Ni5O8 in R-3m, no. 166 by DFT-HSE06 => modulus of elasticity (HSE06) 196 GPa, modulus of rigidity from HSE06 78 GPa, bulk modulus 133.7 GPa
scandium chromite in Pnma, no. 62 by DFT-HSE06 => modulus of elasticity (HSE06) 282 GPa, modulus of rigidity 109.4 GPa, B (HSE06) 221 GPa, Poisson ratio of the polycrystal 0.287
magnesium zirconium trioxide in R3c, no. 161 by DFT-HSE06 => modulus of elasticity (HSE06) 232 GPa, modulus of rigidity 92 GPa, bulk modulus 165 GPa, minimum single-crystal shear modulus G_min 85.5 GPa, amorphous-limit thermal conductivity 1.816 W/m·K
Zn2Cr3O8 in P63mc by DFT-HSE06 => modulus of elasticity (HSE06) 179 GPa, modulus of rigidity 68 GPa, bulk modulus 170 GPa, longitudinal sound velocity 7.14 km/s
silver diphosphide in P21/c, no. 14 by DFT-HSE06 => modulus of elasticity (HSE06) 81 GPa, modulus of rigidity 31 GPa, bulk modulus 67 GPa, minimum single-crystal shear modulus G_min 13.5 GPa, ratio of minimum linear compressibility to volume compressibility 22.5 %
Sn3MnRb2O8 in R3m, no. 160 by DFT-HSE06 => modulus of elasticity (HSE06) 62 GPa, modulus of rigidity 23 GPa, bulk modulus 68 GPa, longitudinal sound velocity 4.484 km/s
karrooite (MgTi2O5) in Cmcm by DFT-HSE06 => modulus of elasticity (HSE06) 213 GPa, modulus of rigidity from HSE06 82 GPa, bulk modulus 182.2 GPa [observed: Young's modulus = 250 GPa (298 K), bulk modulus = 158 GPa (karrooite (pseudobrookite type), disordered cations, K' fixed at 4, high-pressure X-ray diffraction)]
scheelite strontium tungsten oxide by DFT-HSE06 => modulus of elasticity (HSE06) 87 GPa, modulus of rigidity from HSE06 34 GPa, bulk modulus 67.7 GPa [observed: bulk modulus = 63 GPa (scheelite, powder, ADXRD in diamond-anvil cell)]
Ni4Li3SbO8 in I4/mmm, no. 139 by DFT-HSE06 => modulus of elasticity (HSE06) 226 GPa, modulus of rigidity from HSE06 90 GPa, B (HSE06) 156 GPa, acoustic impedance 39.73 MRayl
Ti3Mn2O8 in R-3m, no. 166 by DFT-HSE06 => modulus of elasticity (HSE06) 123 GPa, modulus of rigidity 45.2 GPa, B (HSE06) 141 GPa
pseudobrookite-type ferrous dititanate by DFT-HSE06 => modulus of elasticity (HSE06) 182 GPa, modulus of rigidity from HSE06 68 GPa, bulk modulus 189.6 GPa
hexagonal InGaO3 in P63/mmc by DFT-HSE06 => modulus of elasticity (HSE06) 224 GPa, modulus of rigidity from HSE06 85 GPa, B (HSE06) 199 GPa, specific modulus of elasticity 33.3 GPa cm³/g
vanadium(IV) oxide in P-1, no. 2 by DFT-HSE06 => modulus of elasticity (HSE06) 165 GPa, modulus of rigidity from HSE06 62 GPa, bulk modulus 160.3 GPa [observed: VO2 (monoclinic M1, P21/c): bulk modulus = 194 GPa (single crystal, 300 K, single-crystal XRD equation of state)]